{"compound": "AlGa5P4Sb2", "space_group": "Pmm2", "method": "B1WC", "theoretical band gap [eV]": 1.08}
{"compound": "S2Sn", "space_group": "Pbca", "system": "on the lattice of ZrS2", "method": "GLLB-SC", "theoretical band gap [eV]": 0.49, "experimental value": "unstrained S2Sn (2H): band gap 2.18 eV"}
{"compound": "BIn2P3", "space_group": "I-4m2", "method": "M11", "theoretical band gap [eV]": 5.38}
{"compound": "InKP2S6", "space_group": "Imm2", "method": "r2SCANh", "theoretical band gap [eV]": 2.23}
{"compound": "BaO2Zn", "space_group": "Cmcm", "system": "on the lattice of SrZnO2", "method": "PBEsol", "theoretical band gap [eV]": 2.81}
{"compound": "BaGeSr", "space_group": "F-43m", "method": "HSE06", "theoretical band gap [eV]": 0.58}
{"compound": "AlBGaSb3", "space_group": "C222_1", "method": "DD-RSH-CAM", "theoretical band gap [eV]": 0.97}
{"compound": "Ru2TaTi", "space_group": "Cmcm", "method": "WC", "theoretical band gap [eV]": 0.00}
{"compound": "GaSiTi", "space_group": "Cmcm", "method": "HSE12", "theoretical band gap [eV]": 0.00}
{"compound": "Cu3Zn5", "space_group": "Cmmm", "method": "LDA", "theoretical band gap [eV]": 0.00}
{"compound": "Ca4FeN2NiPt2", "space_group": "I4/mmm", "system": "+0.8% biaxial strain in the (001) plane", "method": "PBEsol", "theoretical band gap [eV]": 0.00}
{"compound": "Ba3Sr3Zn2", "space_group": "Immm", "method": "AM05", "theoretical band gap [eV]": 0.00}
{"compound": "Mn2FeSn", "space_group": "F-43m", "method": "HSE06", "theoretical band gap [eV]": 0.00}
{"compound": "Cd2S3SeZn2", "space_group": "Cmm2", "system": "+2.4% uniaxial strain along [010]", "method": "r2SCAN+D3(BJ)", "theoretical band gap [eV]": 1.63}
{"compound": "Cu2GaInTe4", "space_group": "I-4", "method": "HISS", "theoretical band gap [eV]": 1.52, "experimental value": "Cu2GaInTe4 (alloy, I-42d): band gap 1.27 eV (film, optical absorption)"}
{"compound": "Ba2GeO4", "space_group": "I4/mmm", "method": "sX-LDA", "theoretical band gap [eV]": 3.96}
{"compound": "orthorhombic Cd2O4Sn", "system": "+2.4% shear strain between [001] and [010]", "method": "B1WC", "theoretical band gap [eV]": 1.87}
{"compound": "Sr2ZrTiO6", "space_group": "C2/m", "method": "HSE06", "theoretical band gap [eV]": 4.17}
{"compound": "Na2SiSeO6", "space_group": "R3", "system": "+0.75% biaxial strain in the (11-20) plane", "method": "r2SCAN0", "theoretical band gap [eV]": 6.52}
{"compound": "Al4BrClI2Se4", "space_group": "P1", "method": "r2SCAN+D3(BJ)", "theoretical band gap [eV]": 2.39}
{"compound": "GaInSSe", "space_group": "R3m", "system": "-2% biaxial strain in the (0001) plane", "method": "HSEsol", "theoretical band gap [eV]": 1.83}
{"compound": "Al2As2GaSb", "space_group": "I-4m2", "method": "LDA", "theoretical band gap [eV]": 0.97}
{"compound": "AlInO6Y2", "space_group": "P2_1/c", "system": "on the lattice of Sc2AlInO6", "method": "r2SCAN+rVV10", "theoretical band gap [eV]": 5.80}
{"compound": "NbPt5", "space_group": "P2/m", "method": "LDA", "theoretical band gap [eV]": 0.00}